Compound  Space group  Case  Theory  Result  observed
silver cadmium fluoride (AgCdF₃)  No. 161  -  r²SCAN, with polar phonons by Feynman's polaron  Fröhlich polaron mass for electrons 0.982 mₑ  -
zirconium nitride (ZrN₂)  No. 140  -  r2SCAN  formation energy from the elements -1.0 eV/atom  -
CdIn₄Sb₄S  No. 160  -  r²SCAN+rVV10  formation energy from the elements -0.3 eV/atom  -
rocksalt silver monoiodide  -  temperature: 300  PET-MAD, anharmonic (SCPH) (on a structure that the potential relaxed and DFT didn't)  lowest static mode wavenumber in the superlattice at 300 K from SCPH using a machine-learned force field 12 cm⁻¹; lowest cell-doubling ω_static (SCPH, 300 K, MLIP) 15 cm⁻¹; lowest static optical phonon frequency at Γ, if that mode is polar (SCPH, ML potential, 300 K) 42 cm⁻¹; σ^A(300 K) from SCPH using an ML potential 0.60; vibrational free energy at 300 K from SCPH with a machine-learned potential -105.0 meV atom⁻¹; minimum T with no imaginary phonon modes (SCPH + MLIP) 0.0 K  -
lithium metaborate  No. 122  -  an optimally tuned hybrid (PBE-based)  theoretical direct–fundamental bandgap difference (optimally tuned hybrid functional) 0.07 eV; tuned percentage of short-range HF exchange 36.0 %; spread of the WF selected for tuning 1.82 Å²  -
La₂CF  No. 166  -  r2SCAN  formation energy ΔEcp relative to the most competing phases 22 meV atom⁻¹  -
SbPSe₃  No. 160  -  an independent-particle absorption spectrum (r²SCAN+rVV10, shifted to HSE06's gap)  photovoltaic efficiency limit for an absorber thickness of 50 nm 19.3 %; birefringence (λ = 589 nm) 1.279; n at 589 nm 5.41; theoretical blueshift of the optical absorption onset from the electronic band gap 0.05 eV  -
SrBe2As2  P-3m1  -  r²SCAN, of the electrons alone, at long wavelengths  birefringence δ 0.120; real part of the refractive index 3.018  -
intermetallic Ca₂MgCd  No. 123  -  r2SCAN  net spin moment 0.0 μB/atom  -
Li3Cu4Se4  C2/m  -  r²SCAN+rVV10, from the optical spectrum  Drude plasma frequency 2.15 eV  -
Co2Be3  R-3m  -  r2SCAN  formation energy from the elements -0.1 eV/atom  -
zincblende zinc monoselenide  -  -  r2SCAN  ε_static (polaron model input) 9.5  -
rhombohedral dibismuth tritelluride  -  -  rev-vdW-DF2  atomic volume 35 Å³/atom  volume 33.95 Å³/atom (diffraction)
magnesium zinc thorium nitride (MgZnTh₂N₄)  No. 51  -  r2SCAN  formation energy from the elements -1.2 eV/atom  -
orthorhombic Cu2GeSe3  Imm2  -  r²SCAN+rVV10  net spin moment 0.0 μB/atom  -
Ca2PdIn  Fm-3m  -  r2SCAN  atomic volume 25 Å³/atom  -
thorium cobalt hydride (ThCoH₆)  No. 166  -  r2SCAN  atomic volume 8 Å³/atom  -
potassium sodium gallium oxide (K₅Na₅Ga₂O₈)  No. 26  temperature: 300  r2SCAN  maximum directional lattice thermal conductivity at 300 K from the Boltzmann transport equation with r2SCAN 1.05 W/(m K); isotopically pure average lattice thermal conductivity at 300 K (r2SCAN, BTE) 0.95 W/(m K); Γ_4ph/Γ_total of heat-carrying phonons at 300 K (r2SCAN, BTE) 17 %; MFP below which phonons contribute 50% of κ_lat at 300 K (r²SCAN, BTE) 2.0 nm  -
potassium metastannate  No. 62  gap: HSE06, wavelength: 589, thickness: 500  an independent-particle absorption spectrum (r²SCAN, shifted to HSE06's gap)  theoretical blueshift of the optical absorption onset from the electronic band gap 0.15 eV; n at 589 nm 1.75; birefringence (λ = 589 nm) 0.039  -
mercury manganese sulfide (HgMnS₂)  No. 115  -  r2SCAN  CBM effective mass 0.25 mₑ  -
Na4Ba3SrH12  Pm  -  r2SCAN  atomic volume 16 Å³/atom  -
calcium dichloride  No. 227  -  r²SCAN, harmonic  lowest zone-center optical phonon frequency from r2SCAN (imaginary modes shown as negative) 38 cm⁻¹; r2SCAN wavenumber of the highest optical mode at Γ excluding the non-analytical term 291 cm⁻¹; min. cell-doubling phonon freq. (r2SCAN, imaginary as negative) 21 cm⁻¹; frequency of the most unstable phonon mode from r2SCAN (negative, or 0 if all modes are stable) 0 cm⁻¹; upper limit of the r2SCAN phonon spectrum 305 cm⁻¹; r²SCAN mean phonon frequency 164 cm⁻¹  -
Cs₃Ag₂Ge₂Cl₉  No. 8  -  r2SCAN  m*_DOS,e 0.52 mₑ; electron effective mass in the lightest direction 0.39 mₑ; m*e along the heaviest axis 1.24 mₑ; splitting between the lowest and next conduction bands at the conduction band minimum 0.91 eV; hole density-of-states effective mass 0.69 mₑ; smallest principal effective mass of holes 0.25 mₑ  -
Cu2HgSiSe4  I-42m  -  r2SCAN  formation energy from the elements -0.4 eV/atom  -